Relaxed structures from a DFT study of Mo on Zn's site in ZnSe (F-43m)

They can include metastable forms and reference structures, such as a clean host or a free molecule. Learned potentials proposed many of the starting structures, and made any amorphous part.

A periodic cell (MoSe27Zn26, charge +4), relaxed in r2SCAN with forces of up to 0.15 eV/Å left:
54
Lattice="-8.4998 0 8.4998 0 8.4998 8.4998 -8.4998 8.4998 0" pbc="T T T"
Zn -5.577 5.58 0.121
Zn -2.983 2.984 0.153
Zn -5.657 2.848 2.845
Zn -2.935 0.128 2.938
Zn -8.38 5.577 2.926
Zn -2.85 5.657 2.85
Zn -5.555 8.376 2.945
Zn -0.145 2.972 2.972
Se -4.246 4.234 4.253
Se -7.088 7.086 4.279
Se -9.897 9.893 4.284
Zn -8.352 2.977 5.526
Zn -2.971 8.364 5.529
Zn -5.558 0.127 5.56
Zn -0.12 5.578 5.575
Zn -5.65 5.656 5.649
Zn -2.84 2.847 5.66
Zn -11.306 5.703 5.692
Zn -8.49 8.493 5.715
Zn -5.705 11.313 5.7
Se -7.096 4.276 7.099
Se -9.912 7.086 7.086
Se -4.278 7.088 7.092
Se -12.716 9.893 7.102
Se -7.087 9.91 7.089
Se -9.9 12.714 7.099
Zn -5.528 2.972 8.355
Zn -2.925 5.577 8.378
Zn -8.499 5.722 8.499
Zn -11.284 8.493 8.509
Zn -5.716 8.497 8.492
Zn -8.498 11.288 8.502
Mo -8.489 16.94 8.507
Se -15.666 9.855 9.823
Se -9.901 4.277 9.902
Se -12.721 7.088 9.911
Se -7.085 7.087 9.913
Se -9.911 9.91 9.913
Se -4.28 9.894 9.902
Se -7.093 12.713 9.908
Se -12.74 12.757 9.947
Se -9.896 15.621 9.888
Zn -5.692 5.702 11.307
Zn -8.507 8.496 11.283
Zn -11.299 11.313 11.296
Se -9.908 7.09 12.722
Se -7.098 9.894 12.72
Se -12.755 9.97 12.744
Se -9.95 12.756 12.742
Se -12.746 15.561 12.749
Se -15.553 12.758 12.758
Se -12.76 12.758 15.549
Se -15.604 15.621 15.609
Se -9.809 9.828 15.694

A periodic cell (MoSe27Zn26, charge +2, atomic moments summing to 1.8 μB), relaxed in r2SCAN with forces of up to 0.28 eV/Å left:
54
Lattice="-8.4998 0 8.4998 0 8.4998 8.4998 -8.4998 8.4998 0" pbc="T T T"
Zn -2.887 2.895 0.083
Zn -5.6 5.61 0.067
Zn -5.664 2.852 2.838
Zn -2.843 5.671 2.844
Zn -2.897 0.086 2.896
Zn -0.079 2.897 2.887
Zn -8.436 5.609 2.9
Zn -5.612 8.448 2.887
Se -4.249 4.248 4.251
Se -7.085 7.088 4.262
Se -9.91 9.912 4.27
Zn -5.602 0.086 5.602
Zn -8.422 2.894 5.614
Zn -0.067 5.611 5.6
Zn -2.886 8.446 5.614
Zn -2.836 2.851 5.661
Zn -11.317 5.685 5.682
Zn -5.658 5.67 5.655
Zn -8.498 8.504 5.691
Zn -5.682 11.325 5.682
Se -7.086 4.271 7.085
Se -9.916 7.084 7.084
Se -4.265 7.089 7.084
Se -12.727 9.912 7.088
Se -7.084 9.915 7.085
Se -9.909 12.736 7.089
Zn -5.612 2.897 8.417
Zn -2.9 5.611 8.429
Zn -8.5 5.702 8.499
Zn -11.308 8.505 8.501
Zn -5.693 8.505 8.498
Zn -8.499 11.316 8.5
Mo -8.492 16.939 8.507
Se -9.912 4.273 9.915
Se -12.735 7.088 9.916
Se -7.083 7.084 9.917
Se -15.596 9.917 9.898
Se -9.914 9.915 9.915
Se -4.271 9.912 9.914
Se -12.755 12.739 9.93
Se -7.088 12.738 9.912
Se -9.95 15.559 9.945
Zn -5.681 5.685 11.316
Zn -8.502 8.506 11.307
Zn -11.319 11.324 11.317
Se -9.913 7.089 12.737
Se -7.088 9.912 12.731
Se -15.566 12.739 12.744
Se -12.748 9.938 12.752
Se -9.932 12.737 12.758
Se -12.748 15.568 12.75
Se -9.893 9.906 15.612
Se -12.74 12.737 15.569
Se -15.55 15.56 15.553

A periodic cell (MoSe27Zn26), relaxed in r2SCAN with forces of up to 0.27 eV/Å left:
54
Lattice="-8.4998 0 8.4998 0 8.4998 8.4998 -8.4998 8.4998 0" pbc="T T T"
Zn -2.845 2.851 0.005
Zn -5.65 5.656 0.008
Zn -2.84 0.003 2.841
Zn -5.664 2.834 2.838
Zn -8.488 5.653 2.852
Zn -5.646 8.496 2.853
Se -4.248 4.249 4.25
Se -7.077 7.081 4.257
Se -9.915 9.916 4.252
Zn -2.855 8.498 5.646
Zn -5.657 0.001 5.657
Zn -2.837 2.836 5.665
Zn -8.496 2.854 5.653
Zn -11.331 5.679 5.668
Zn -5.666 5.668 5.668
Zn -0.007 5.656 5.651
Zn -8.501 8.508 5.665
Zn -5.673 11.34 5.671
Se -7.082 4.251 7.084
Se -9.915 7.083 7.085
Se -4.253 7.081 7.081
Se -12.749 9.914 7.085
Se -7.083 9.915 7.084
Se -9.917 12.742 7.081
Zn -5.655 2.852 8.496
Zn -8.5 5.673 8.499
Zn -2.848 5.656 8.492
Zn -11.335 8.508 8.499
Zn -5.665 8.508 8.5
Zn -8.5 11.341 8.499
Mo -8.499 16.985 8.503
Se -9.916 4.252 9.918
Se -12.743 7.081 9.92
Se -7.083 7.083 9.916
Se -15.559 9.932 9.938
Se -9.915 9.915 9.916
Se -4.25 9.915 9.918
Se -12.749 12.749 9.922
Se -7.077 12.74 9.921
Se -9.931 15.551 9.935
Zn -8.504 2.851 11.344
Zn -11.331 5.671 11.334
Zn -5.67 5.677 11.33
Zn -8.5 8.508 11.334
Zn -11.329 11.339 11.326
Se -9.917 7.082 12.748
Se -15.577 12.747 12.75
Se -9.926 12.749 12.749
Se -12.747 15.582 12.748
Se -12.75 9.937 12.75
Se -7.084 9.914 12.752
Se -9.936 9.932 15.561
Se -12.748 12.748 15.578
Se -15.565 15.556 15.568

A periodic cell (MoSe27Zn26, atomic moments summing to 1.6 μB), relaxed in r2SCAN:
54
Lattice="-8.4998 0 8.4998 0 8.4998 8.4998 -8.4998 8.4998 0" pbc="T T T"
Zn -5.678 5.682 0.003
Zn -5.664 2.832 2.833
Zn -2.819 5.637 2.818
Zn -8.491 5.679 2.83
Zn -5.609 8.451 2.895
Zn -8.488 11.339 2.86
Se -4.247 4.239 4.253
Se -7.077 7.059 4.273
Se -9.913 9.908 4.253
Zn -2.895 8.452 5.601
Zn -5.675 5.638 5.688
Zn -11.334 5.679 5.667
Zn -8.495 8.504 5.67
Zn -11.333 11.333 5.671
Se -7.094 4.207 7.1
Se -9.912 7.078 7.088
Se -4.259 7.062 7.085
Se -12.753 9.909 7.089
Se -7.081 9.918 7.087
Se -9.917 12.748 7.082
Mo -8.51 0.169 8.49
Zn -8.5 5.661 8.5
Zn -2.82 5.681 8.501
Zn -11.334 8.505 8.503
Zn -5.665 8.506 8.498
Zn -14.146 11.335 8.524
Zn -8.499 11.348 8.5
Zn -2.862 11.343 8.481
Se -9.902 4.206 9.903
Se -12.733 7.06 9.92
Se -7.084 7.079 9.913
Se -9.915 9.918 9.916
Se -4.242 9.909 9.916
Se -7.077 12.746 9.923
Se -12.736 12.764 9.917
Se -9.89 15.597 9.901
Se -15.472 9.91 10.036
Zn -5.666 5.678 11.332
Zn -8.502 8.505 11.33
Zn -11.33 11.343 11.33
Zn -11.325 16.99 11.33
Se -9.916 7.061 12.733
Se -12.752 9.935 12.747
Se -9.919 12.769 12.735
Se -7.083 9.908 12.752
Se -15.581 12.764 12.76
Se -12.749 15.59 12.75
Zn -8.508 11.349 14.132
Zn -8.504 5.678 14.171
Zn -14.169 11.343 14.169
Zn -14.171 16.991 14.172
Se -10.043 9.938 15.447
Se -12.766 12.769 15.581
Se -15.603 15.597 15.604

A periodic cell (MoSe27Zn26, charge -2), relaxed in r2SCAN with forces of up to 0.16 eV/Å left:
54
Lattice="-8.4998 0 8.4998 0 8.4998 8.4998 -8.4998 8.4998 0" pbc="T T T"
Se -4.256 4.223 4.244
Se -7.08 7.065 4.239
Se -9.921 9.898 4.243
Zn -2.891 8.383 5.607
Zn -8.495 8.487 5.647
Zn -5.698 5.644 5.663
Zn -11.337 11.314 5.667
Se -7.082 4.199 7.09
Se -4.263 7.02 7.097
Se -9.915 7.065 7.086
Se -12.764 9.895 7.081
Se -7.079 9.898 7.083
Se -9.918 12.729 7.081
Zn -8.507 5.63 8.493
Zn -11.355 8.486 8.504
Zn -5.654 8.488 8.497
Zn -8.493 11.338 8.508
Zn -2.887 11.339 8.484
Zn -14.166 11.292 8.561
Zn -11.277 14.185 8.556
Se -9.807 15.655 9.814
Se -9.912 4.199 9.917
Se -12.766 7.067 9.917
Se -7.086 7.053 9.913
Se -15.591 9.855 9.914
Se -9.918 9.896 9.92
Se -4.242 9.883 9.926
Se -12.735 12.742 9.925
Se -7.078 12.739 9.922
Zn -11.341 5.645 11.299
Zn -14.158 8.539 11.345
Zn -8.503 8.488 11.343
Zn -16.944 11.294 11.339
Zn -5.678 11.306 11.319
Zn -14.15 14.157 11.348
Zn -8.541 14.201 11.289
Zn -11.274 16.911 11.287
Zn -11.331 11.328 11.361
Se -9.904 7.019 12.732
Se -9.929 12.772 12.729
Se -12.75 15.596 12.75
Se -12.738 9.917 12.761
Se -7.071 9.881 12.755
Se -15.574 12.744 12.765
Zn -8.507 11.341 14.107
Zn -14.14 11.329 14.168
Zn -16.946 14.188 14.221
Zn -11.346 14.155 14.156
Zn -14.217 16.908 14.226
Se -10.147 10.034 15.342
Se -12.773 12.772 15.577
Se -15.696 15.664 15.697
Mo -8.677 8.761 16.833
Zn -14.219 14.205 16.955

A periodic cell (MoSe27Zn26, charge -2, atomic moments summing to 1.4 μB), relaxed in r2SCAN with forces of up to 0.21 eV/Å left:
54
Lattice="-8.4998 0 8.4998 0 8.4998 8.4998 -8.4998 8.4998 0" pbc="T T T"
Zn -5.626 8.47 2.876
Se -9.92 9.901 4.247
Se -4.248 4.235 4.252
Se -7.085 7.051 4.257
Zn -2.881 8.47 5.615
Zn -5.678 5.652 5.687
Zn -8.495 8.498 5.653
Zn -11.331 11.318 5.672
Se -7.084 4.212 7.092
Se -9.913 7.073 7.088
Se -4.247 7.054 7.09
Se -12.758 9.901 7.08
Se -7.077 9.91 7.082
Se -9.919 12.74 7.08
Mo -8.508 0.256 8.493
Zn -8.498 5.644 8.501
Zn -11.349 8.499 8.503
Zn -5.647 8.499 8.497
Zn -14.156 11.316 8.543
Zn -8.499 11.351 8.5
Zn -11.282 14.19 8.552
Se -9.83 15.642 9.838
Se -9.909 4.213 9.914
Se -12.746 7.053 9.913
Se -7.083 7.076 9.915
Se -9.918 9.91 9.921
Se -4.238 9.903 9.923
Se -7.078 12.741 9.921
Se -12.739 12.762 9.919
Se -15.466 9.944 10.042
Zn -11.317 5.652 11.318
Zn -8.503 8.499 11.35
Zn -16.963 11.319 11.349
Zn -5.668 11.318 11.329
Zn -11.339 11.352 11.338
Zn -14.156 14.165 11.34
Zn -8.545 14.191 11.289
Zn -11.287 16.931 11.291
Se -9.91 7.052 12.749
Se -12.755 9.947 12.744
Se -9.924 12.765 12.74
Se -7.075 9.902 12.757
Se -15.575 12.762 12.758
Se -12.749 15.599 12.75
Zn -8.527 11.328 14.15
Zn -14.16 11.353 14.161
Zn -16.95 14.186 14.211
Zn -11.343 14.166 14.159
Zn -14.211 16.93 14.211
Se -10.049 9.966 15.441
Se -12.761 12.766 15.58
Se -15.669 15.642 15.664
Zn -11.343 11.325 16.966
Zn -14.216 14.195 16.951

A periodic cell (MoSe27Zn26, charge -1, atomic moments summing to 0.7 μB), relaxed in r2SCAN:
54
Lattice="-8.4998 0 8.4998 0 8.4998 8.4998 -8.4998 8.4998 0" pbc="T T T"
Zn -5.635 8.488 2.867
Se -9.916 9.907 4.243
Se -4.248 4.237 4.252
Se -7.076 7.064 4.26
Zn -2.87 8.474 5.628
Zn -5.675 5.653 5.684
Zn -8.497 8.505 5.655
Zn -11.331 11.324 5.671
Se -7.085 4.212 7.092
Se -9.913 7.077 7.087
Se -4.247 7.061 7.09
Se -12.76 9.906 7.083
Se -7.08 9.916 7.083
Se -9.918 12.747 7.08
Mo -8.529 0.153 8.474
Zn -8.501 5.65 8.499
Zn -11.346 8.505 8.502
Zn -5.655 8.505 8.497
Zn -14.157 11.32 8.546
Zn -8.499 11.354 8.501
Zn -11.296 14.192 8.536
Se -9.908 4.211 9.913
Se -12.744 7.065 9.922
Se -7.084 7.077 9.914
Se -9.918 9.916 9.919
Se -4.235 9.901 9.921
Se -7.075 12.744 9.926
Se -12.739 12.763 9.917
Se -9.853 15.612 9.874
Se -15.512 9.905 9.992
Zn -11.319 5.652 11.321
Zn -8.503 8.505 11.342
Zn -16.957 11.322 11.347
Zn -11.338 11.348 11.338
Zn -5.666 11.32 11.331
Zn -14.159 14.175 11.339
Zn -8.518 14.19 11.313
Zn -11.296 16.947 11.305
Se -9.912 7.06 12.747
Se -9.922 12.769 12.737
Se -12.748 9.932 12.751
Se -7.077 9.901 12.76
Se -15.579 12.764 12.76
Se -12.749 15.601 12.751
Zn -8.526 11.338 14.136
Zn -14.161 11.348 14.162
Zn -16.966 14.191 14.197
Zn -11.341 14.175 14.16
Zn -14.198 16.946 14.203
Se -10.023 9.956 15.467
Se -12.764 12.769 15.581
Se -15.633 15.613 15.644
Zn -11.357 11.335 16.966
Zn -14.193 14.192 16.979

A periodic cell (MoSe27Zn26, charge -1, atomic moments summing to 2.4 μB), relaxed in r2SCAN with forces of up to 0.21 eV/Å left:
54
Lattice="-8.4998 0 8.4998 0 8.4998 8.4998 -8.4998 8.4998 0" pbc="T T T"
Zn -0.001 2.867 2.866
Zn -5.638 8.487 2.866
Se -7.081 7.06 4.248
Se -9.918 9.899 4.233
Se -4.249 4.232 4.251
Zn -2.857 8.492 5.638
Zn -5.666 5.665 5.673
Zn -8.496 8.502 5.651
Zn -11.344 11.297 5.659
Zn -8.495 14.155 5.692
Se -7.081 4.241 7.087
Se -9.916 7.084 7.085
Se -4.238 7.062 7.085
Se -12.773 9.897 7.08
Se -7.075 9.903 7.08
Se -9.925 12.708 7.071
Mo -8.49 0.201 8.509
Zn -8.5 5.67 8.499
Zn -11.353 8.502 8.502
Zn -5.646 8.502 8.497
Zn -8.499 11.331 8.5
Zn -14.139 11.358 8.509
Zn -11.294 14.158 8.511
Zn -5.705 14.157 8.485
Se -9.917 4.243 9.914
Se -12.761 7.061 9.914
Se -7.082 7.084 9.916
Se -9.922 9.903 9.921
Se -4.227 9.898 9.922
Se -7.073 12.71 9.928
Se -12.731 12.772 9.925
Se -9.856 15.553 9.865
Se -15.448 10.034 10.065
Zn -11.334 5.665 11.325
Zn -8.503 8.503 11.348
Zn -11.338 11.344 11.337
Zn -5.658 11.3 11.34
Zn -14.158 14.177 11.339
Zn -8.507 14.156 11.306
Zn -11.282 16.92 11.287
Se -9.928 12.771 12.735
Se -12.749 15.599 12.75
Se -9.917 7.06 12.752
Se -12.747 9.93 12.752
Se -7.079 9.899 12.768
Se -15.571 12.773 12.766
Zn -8.502 11.365 14.134
Zn -14.161 11.345 14.161
Zn -11.342 14.176 14.159
Zn -14.219 16.918 14.211
Se -10.039 10.028 15.448
Se -12.764 12.771 15.574
Se -15.645 15.551 15.633
Zn -11.36 11.357 16.989

A periodic cell (MoSe27Zn26, charge +1, atomic moments summing to 0.9 μB), relaxed in r2SCAN with forces of up to 0.27 eV/Å left:
54
Lattice="-8.4998 0 8.4998 0 8.4998 8.4998 -8.4998 8.4998 0" pbc="T T T"
Zn -2.858 2.872 0.035
Zn -5.621 5.633 0.036
Zn -5.667 2.849 2.837
Zn -2.84 5.675 2.837
Zn -2.869 0.047 2.865
Zn -0.047 2.883 2.866
Zn -8.462 5.64 2.87
Zn -5.636 8.482 2.864
Se -4.251 4.252 4.249
Se -7.086 7.091 4.255
Se -9.913 9.918 4.257
Zn -5.636 0.046 5.627
Zn -8.461 2.882 5.626
Zn -0.045 5.642 5.623
Zn -2.872 8.48 5.629
Zn -2.838 2.848 5.66
Zn -11.327 5.688 5.672
Zn -5.667 5.672 5.657
Zn -8.502 8.512 5.677
Zn -5.678 11.337 5.676
Se -7.091 4.266 7.079
Se -9.918 7.09 7.082
Se -4.266 7.09 7.076
Se -12.745 9.92 7.081
Se -7.084 9.919 7.084
Se -9.915 12.745 7.082
Zn -5.651 2.872 8.459
Zn -2.883 5.637 8.457
Zn -8.502 5.695 8.496
Zn -11.328 8.514 8.495
Zn -5.677 8.513 8.499
Zn -8.502 11.334 8.497
Mo -8.498 16.961 8.499
Se -9.914 4.268 9.914
Se -12.74 7.09 9.918
Se -7.085 7.09 9.914
Se -15.577 9.928 9.917
Se -9.917 9.919 9.911
Se -4.261 9.922 9.916
Se -12.761 12.746 9.92
Se -7.087 12.745 9.915
Se -9.964 15.557 9.928
Zn -5.677 5.687 11.319
Zn -8.502 8.512 11.316
Zn -11.33 11.336 11.313
Se -9.918 7.093 12.738
Se -12.751 9.943 12.747
Se -7.09 9.918 12.739
Se -9.934 12.75 12.745
Se -15.573 12.752 12.748
Se -12.751 15.58 12.747
Se -9.926 9.925 15.58
Se -12.741 12.746 15.57
Se -15.54 15.554 15.566

A periodic cell (MoSe27Zn26, charge +3, atomic moments summing to 0.9 μB), relaxed in r2SCAN with forces of up to 0.19 eV/Å left:
54
Lattice="-8.4998 0 8.4998 0 8.4998 8.4998 -8.4998 8.4998 0" pbc="T T T"
Zn -2.916 2.927 0.117
Zn -5.587 5.593 0.091
Zn -5.668 2.855 2.845
Zn -2.846 5.666 2.844
Zn -2.909 0.1 2.912
Zn -0.118 2.951 2.947
Zn -8.406 5.597 2.913
Zn -5.59 8.41 2.917
Se -4.247 4.243 4.252
Se -7.089 7.087 4.275
Se -9.899 9.902 4.276
Zn -8.371 2.965 5.538
Zn -5.591 0.1 5.59
Zn -0.094 5.594 5.583
Zn -2.916 8.405 5.578
Zn -2.829 2.854 5.657
Zn -11.32 5.699 5.69
Zn -5.654 5.665 5.654
Zn -8.494 8.5 5.71
Zn -5.679 11.314 5.697
Se -7.095 4.275 7.09
Se -9.917 7.084 7.087
Se -4.27 7.088 7.089
Se -12.725 9.907 7.089
Se -7.081 9.911 7.088
Se -9.901 12.728 7.094
Zn -5.588 2.922 8.389
Zn -2.912 5.593 8.407
Zn -8.5 5.717 8.499
Zn -11.3 8.503 8.501
Zn -5.702 8.503 8.499
Zn -8.499 11.299 8.501
Mo -8.495 16.948 8.506
Se -9.902 4.276 9.912
Se -12.728 7.088 9.912
Se -7.081 7.083 9.915
Se -15.606 9.862 9.853
Se -9.917 9.911 9.912
Se -4.274 9.906 9.915
Se -12.758 12.742 9.931
Se -7.094 12.728 9.909
Se -9.952 15.597 9.898
Zn -5.68 5.697 11.309
Zn -8.506 8.501 11.288
Zn -11.323 11.314 11.3
Se -9.907 7.088 12.726
Se -7.097 9.901 12.725
Se -9.955 12.752 12.741
Se -12.748 9.942 12.751
Se -15.547 12.748 12.757
Se -12.75 15.57 12.751
Se -12.738 12.74 15.568
Se -15.553 15.597 15.603
Se -9.88 9.849 15.662

A periodic cell (MoSe64Zn63, charge +2, atomic moments summing to 1.7 μB), relaxed in r2SCAN:
128
Lattice="-11.333 0 11.333 0 11.333 11.333 -11.333 11.333 0" pbc="T T T"
Zn -5.666 5.668 0.017
Zn -2.896 2.899 0.075
Zn -8.434 8.438 0.066
Zn -5.682 2.852 2.849
Zn -8.486 5.657 2.847
Zn -2.85 5.686 2.85
Zn -5.654 8.488 2.848
Zn -2.902 0.075 2.901
Zn -0.073 2.9 2.896
Zn -11.268 8.438 2.898
Zn -8.442 11.273 2.891
Se -4.252 4.252 4.252
Se -7.081 7.081 4.252
Se -9.917 9.918 4.268
Se -12.748 12.749 4.271
Zn -5.666 0.018 5.666
Zn -8.484 2.852 5.651
Zn -2.849 2.852 5.681
Zn -11.316 5.668 5.667
Zn -5.667 5.67 5.666
Zn -0.017 5.668 5.666
Zn -14.164 8.503 5.681
Zn -8.486 8.489 5.679
Zn -2.849 8.488 5.653
Zn -11.332 11.334 5.701
Zn -5.667 11.319 5.667
Zn -8.502 14.165 5.679
Se -7.081 4.252 7.081
Se -9.916 7.085 7.083
Se -4.252 7.081 7.081
Se -12.752 9.914 7.089
Se -7.085 9.916 7.084
Se -15.583 12.75 7.083
Se -9.914 12.752 7.089
Se -12.751 15.582 7.084
Zn -8.431 0.076 8.431
Zn -11.261 2.899 8.438
Zn -0.067 8.438 8.433
Zn -2.892 11.271 8.441
Zn -5.651 2.852 8.483
Zn -14.164 5.681 8.502
Zn -8.484 5.686 8.482
Zn -2.848 5.657 8.485
Zn -16.985 8.503 8.502
Zn -11.329 8.505 8.502
Zn -5.681 8.488 8.484
Zn -14.164 11.341 8.502
Zn -8.503 11.331 8.502
Zn -11.339 14.166 8.502
Zn -5.679 14.165 8.502
Zn -8.502 16.987 8.502
Se -9.916 4.274 9.915
Se -12.752 7.089 9.914
Se -7.083 7.084 9.916
Se -15.577 9.914 9.914
Se -9.916 9.916 9.916
Se -4.27 9.918 9.915
Se -18.393 12.75 9.917
Se -12.75 12.749 9.916
Se -7.089 12.752 9.914
Se -15.581 15.583 9.915
Se -9.915 15.577 9.915
Se -12.748 18.397 9.917
Zn -8.437 2.901 11.258
Zn -11.333 5.704 11.332
Zn -5.667 5.668 11.316
Zn -2.9 8.438 11.264
Zn -14.164 8.505 11.337
Zn -8.502 8.505 11.328
Zn -16.965 11.335 11.334
Zn -11.333 11.335 11.333
Zn -5.702 11.334 11.332
Zn -14.164 14.166 11.327
Zn -8.503 14.166 11.338
Zn -11.333 16.968 11.333
Mo -11.33 22.638 11.336
Se -12.749 9.916 12.75
Se -21.268 12.742 12.729
Se -4.273 12.749 12.75
Se -9.918 18.398 12.749
Se -12.75 4.274 12.75
Se -15.583 7.085 12.75
Se -9.913 7.089 12.752
Se -18.397 9.918 12.75
Se -7.089 9.914 12.752
Se -9.916 12.749 12.75
Se -15.577 12.752 12.752
Se -18.414 15.584 12.755
Se -12.752 15.577 12.752
Se -7.085 15.583 12.751
Se -15.587 18.411 12.756
Se -12.755 21.253 12.751
Zn -8.502 5.681 14.163
Zn -11.338 8.505 14.163
Zn -5.681 8.503 14.163
Zn -14.164 11.331 14.163
Zn -8.502 11.341 14.164
Zn -16.987 14.165 14.164
Zn -11.328 14.166 14.163
Zn -14.164 16.987 14.164
Se -12.749 7.085 15.583
Se -15.582 9.916 15.582
Se -9.914 9.914 15.577
Se -7.083 12.75 15.584
Se -18.414 12.756 15.585
Se -12.752 12.752 15.577
Se -21.243 15.584 15.585
Se -15.584 15.583 15.584
Se -9.915 15.582 15.582
Se -18.415 18.414 15.584
Se -12.757 18.411 15.587
Se -15.586 21.241 15.587
Zn -8.502 8.503 16.984
Zn -11.334 11.335 16.964
Zn -14.165 14.166 16.987
Zn -17 17.001 17
Se -12.75 9.918 18.397
Se -9.917 12.75 18.394
Se -15.584 12.756 18.415
Se -18.415 15.583 18.415
Se -12.755 15.583 18.415
Se -21.241 18.411 18.412
Se -15.584 18.414 18.415
Se -18.412 21.241 18.412
Se -15.584 15.583 21.245
Se -18.412 18.411 21.243
Se -21.245 21.253 21.246
Se -12.727 12.736 21.274

A periodic cell (MoSe64Zn63), relaxed in r2SCAN:
128
Lattice="-11.333 0 11.333 0 11.333 11.333 -11.333 11.333 0" pbc="T T T"
Zn -2.843 2.842 0
Zn -5.665 5.665 0.002
Zn -8.486 8.486 0.001
Zn -5.665 2.831 2.833
Zn 0.001 2.843 2.843
Zn -8.5 5.665 2.833
Zn -2.832 5.666 2.833
Zn -11.332 8.485 2.847
Zn -5.666 8.5 2.833
Zn -8.487 11.331 2.846
Se -4.249 4.246 4.25
Se -12.75 12.746 4.25
Se -7.083 7.08 4.25
Se -9.916 9.913 4.252
Zn -5.666 0 5.667
Zn -8.5 2.831 5.668
Zn -2.832 2.831 5.665
Zn -11.332 5.665 5.668
Zn -5.666 5.665 5.667
Zn -0.001 5.666 5.666
Zn -14.166 8.501 5.67
Zn -8.5 8.5 5.667
Zn -2.832 8.5 5.667
Zn -11.334 11.335 5.665
Zn -5.666 11.332 5.667
Zn -8.5 14.168 5.669
Se -7.083 4.246 7.085
Se -9.916 7.081 7.084
Se -4.249 7.08 7.084
Se -12.749 9.915 7.083
Se -7.083 9.915 7.085
Se -15.583 12.747 7.083
Se -9.916 12.748 7.083
Se -12.749 15.58 7.083
Zn -11.333 2.843 8.491
Zn -5.668 2.831 8.501
Zn -14.166 5.67 8.5
Zn -8.501 5.666 8.501
Zn -2.833 5.666 8.501
Zn -16.997 8.501 8.5
Zn -11.334 8.501 8.5
Zn -5.666 8.501 8.501
Zn 0 8.486 8.487
Zn -14.167 11.334 8.499
Zn -8.5 11.335 8.5
Zn -2.846 11.331 8.488
Zn -11.333 14.167 8.5
Zn -5.67 14.168 8.5
Zn -8.5 16.997 8.5
Se -9.916 4.248 9.917
Se -12.749 7.082 9.917
Se -7.083 7.081 9.917
Se -15.582 9.915 9.917
Se -9.916 9.915 9.917
Se -4.25 9.913 9.918
Se -18.416 12.747 9.917
Se -12.749 12.748 9.917
Se -7.082 12.748 9.918
Se -15.583 15.58 9.917
Se -9.916 15.581 9.917
Se -12.749 18.412 9.917
Zn -8.491 2.843 11.334
Zn -11.333 5.666 11.333
Zn -5.667 5.666 11.332
Zn -14.166 8.501 11.333
Zn -8.499 8.501 11.334
Zn -2.845 8.487 11.334
Zn -17.001 11.335 11.333
Zn -11.333 11.334 11.333
Zn -5.665 11.335 11.334
Zn -14.166 14.167 11.333
Zn -8.5 14.167 11.333
Zn -11.333 17.001 11.333
Mo -11.332 22.652 11.335
Se -12.749 4.248 12.75
Se -9.916 7.082 12.75
Se -7.083 9.915 12.75
Se -15.583 12.748 12.75
Se -12.749 15.581 12.75
Se -15.582 7.081 12.75
Se -18.414 9.913 12.75
Se -12.749 9.915 12.75
Se -9.916 12.747 12.75
Se -4.249 12.746 12.751
Se -21.241 12.753 12.759
Se -18.413 15.584 12.753
Se -7.082 15.579 12.751
Se -15.587 18.409 12.754
Se -9.915 18.412 12.751
Se -12.757 21.234 12.76
Zn -8.5 5.67 14.166
Zn -11.333 8.501 14.167
Zn -5.669 8.501 14.166
Zn -14.166 11.335 14.166
Zn -8.499 11.334 14.167
Zn -16.997 14.168 14.166
Zn -11.333 14.167 14.166
Zn -14.166 16.997 14.166
Zn -14.176 22.662 14.176
Se -12.749 7.081 15.583
Se -15.582 9.915 15.583
Se -9.916 9.915 15.583
Se -12.749 12.748 15.583
Se -7.082 12.747 15.584
Se -18.412 12.754 15.587
Se -21.245 15.584 15.586
Se -15.583 15.582 15.584
Se -9.916 15.579 15.584
Se -18.416 18.415 15.583
Se -12.754 18.408 15.589
Se -15.587 21.244 15.588
Zn -8.5 8.501 16.997
Zn -11.333 11.335 17.002
Zn -14.166 14.168 16.997
Zn -17 17.002 16.999
Se -12.749 9.913 18.416
Se -9.915 12.746 18.417
Se -15.586 12.754 18.414
Se -18.415 15.582 18.416
Se -12.754 15.584 18.414
Se -21.245 18.409 18.411
Se -15.583 18.414 18.416
Se -18.412 21.245 18.413
Zn -19.823 22.663 19.823
Se -12.757 12.753 21.242
Se -15.585 15.584 21.246
Se -18.41 18.408 21.246
Se -21.24 21.234 21.242
